Computed values

Tl2LiAgBr2Cl2 (No. 25) was studied in vdW-DF-cx, where its mean atomic volume equals 27.4 Å3/atom.

GdVO4 (I41/amd) was studied in SevenNet-l3i5 (machine-learned potential), where its mean atomic volume equals 14.3 Å3/atom. Experimentally, it has a volume of 13.63 Å³/atom (diffraction).

Sr4ZnHg3O8 (No. 166) was studied in DFT-HSE06, where its mean atomic volume equals 20.2 Å3/atom.

Within DFT-PBEsol, LaAg3Sb2 (No. 164) is found to have a mean atomic volume of 22.7 Å3/atom.